First-principles data

Task: estimate the GGA-PBEsol result for Cd3ZnSeTe3 (space group R3m).
Answer: elastic stiffness c13 30.62 GPa, elastic stiffness c33 78.51 GPa, elastic stiffness c44 13.54 GPa, polycrystalline Poisson's ratio ν (Hill average) 0.342, longitudinal acoustic velocity (polycrystalline average) 3.390 km/s and isotropic aggregate VS 1.662 km/s

Q: What does LDA give for tetragonal In2AgNb (space group P4/mmm)?
A: The density of states N(E) averaged over approximately EF ± 0.2 eV is 0.347 states/eV per atom and the avg. Fermi velocity vF is 4.894 10⁵ m/s.

Task: estimate the HSE result for tetragonal In2Ba3O6 (space group I4/mmm) (under +4.5% shear between [110] and [001]).
Answer: calculated Eg 2.15 eV
As measured, unstrained In2Ba3O6 (tetragonal, I4/mmm) has a band gap of 2.8 eV (powder).

Task: estimate the GGA-PBEsol result for orthorhombic Ni2PtRu3W2 (space group Fmmm).
Answer: E_form -0.07 eV per atom

Task: estimate the GGA-PBEsol result for orthorhombic ordered Sc0.6Al0.4N (space group Immm) (remark: doubtful).
Answer: direction-averaged optical dielectric constant 8.927 and mean long-wavelength refractive index 2.988

Q: What does GGA-PBEsol give for BaSrSn2Se6 (space group Amm2)?
A: The density of states N(E) averaged over approximately EF ± 0.2 eV is 0.247 states/eV per atom.

Task: estimate the PET-OMat-S (machine-learned potential) result for trigonal V2SiMoC4 (space group P3m1).
Answer: bulk modulus B0 202 GPa

Task: estimate the r²SCAN result for tetragonal AuZr2Y (space group P4mm) (keeping the YZr2Ni lattice).
Answer: average nearest-neighbor distance ⟨dNN⟩ 2.979 angstrom and ⟨dNN⟩ (Au site, 4-fold coordination) 2.890 angstrom

Q: What does r²SCAN give for tetragonal ordered SrMg0.5Zn0.5 (space group P4/mmm) (remark: without LO-TO splitting)?
A: The highest-frequency Γ mode without LO–TO splitting is 165 cm⁻¹.

Task: estimate the HSE result for tetragonal MgCs2H4 (space group I4/mmm) (+1.6% strain applied along the [100] axis) (remark: without LO-TO splitting).
Answer: highest-frequency Γ mode without LO–TO splitting 1040 cm⁻¹

Q: What does GGA-PBEsol give for Hf2NbPt (space group Fm-3m)?
A: The intrinsic resistivity at 300 K is 27.3 μΩ-cm.

Task: estimate the HSE result for BaMgB2O5 (space group C2).
Answer: E_form -2.80 eV per atom

Task: estimate the SCAN+rVV10 result for orthorhombic PtNb (space group Amm2) (+0.5% strain applied along the [001] axis).
Answer: calculated Eg 0.00 eV
Measurements on unstrained PtNb (phase not stated) find a band gap of 0 eV (a metal, no gap).

Task: estimate the GGA-PBEsol result for hexagonal Zn5Mg (space group P-6m2).
Answer: density of states N(E) averaged over approximately EF ± 0.2 eV 0.253 states/eV per atom, orientationally averaged unscreened plasma frequency 7.768 eV, bare in-plane plasma frequency ωp,ab 7.825 eV, free-carrier plasma energy in the c direction 7.653 eV, direction-averaged resistivity scaling figure of merit (ρ0λ) 10.48 10⁻¹⁶ Ω m² and basal-plane ρλ 10.43 10⁻¹⁶ Ω m²

Task: estimate the MACE-MPA-0 (machine-learned potential) result for hexagonal SnNbSe2 (space group P-6m2).
Answer: maximum phonon frequency at Γ (simulation cell) 299.8 cm⁻¹

Task: estimate the r²SCAN result for trigonal MnCd2I6 (space group P-31m) (remark: doubtful: it includes the strain energy of another functional's geometry).
Answer: E_form -0.91 eV per atom

Task: estimate the HSE06+D3(BJ) result for monoclinic NbTiSe4 (space group P2/m).
Answer: calculated Eg 0.00 eV

Q: What does HISS+SOC give for tetragonal InAgBr4 (space group I-4) (at 3 gigapascals) (remark: without LO-TO splitting)?
A: The highest-frequency Γ mode without LO–TO splitting is 242 cm⁻¹.

Task: estimate the r²SCAN result for TaAsO5 (space group P4/n).
Answer: E_form -2.21 eV per atom

Task: estimate the HSE result for Mg2ScAu (space group F-43m).
Answer: calculated Eg 0.00 eV

Task: estimate the SG4 result for YCuZn4 (space group R3m).
Answer: atomic volume 16.0 Å3/atom

Q: What does r2SCAN+D3(BJ)-ATM give for trigonal Ga2Mg2S2Se3 (space group P-3m1)?
A: The E_form is -1.17 eV per atom.

Task: estimate the r²SCAN result for scheelite-type MoCaO4.
Answer: lowest Γ-point phonon frequency excluding acoustic modes (imaginary reported as negative) 113.4 cm⁻¹, directionally averaged lattice thermal conductivity κL at 300 K 3.417 W/mK, lattice thermal conductivity perpendicular to the c axis at 300 K 3.515 W/mK, c-axis lattice thermal conductivity at 300 K 3.223 W/mK and isotropic average of the lattice thermal conductivity tensor at 300 K in the absence of isotopic disorder 3.453 W/mK
As measured, it has a thermal conductivity of 3.97 W/(m K) (298 K), a thermal conductivity of 3.95 W/(m K) (in the basal plane, 295 K, quoted from Flournoy and Brixner 1965) and a thermal conductivity of 3.8 W/(m K) (tetragonal, along c, 300 K).

Q: What does MACE-MPA-0 (machine-learned potential) give for GeSi10C (space group P3m1) (+1.5% biaxial strain in the (11-20) plane) (remark: without LO-TO splitting)?
A: The highest-frequency Γ mode without LO–TO splitting is 621 cm⁻¹.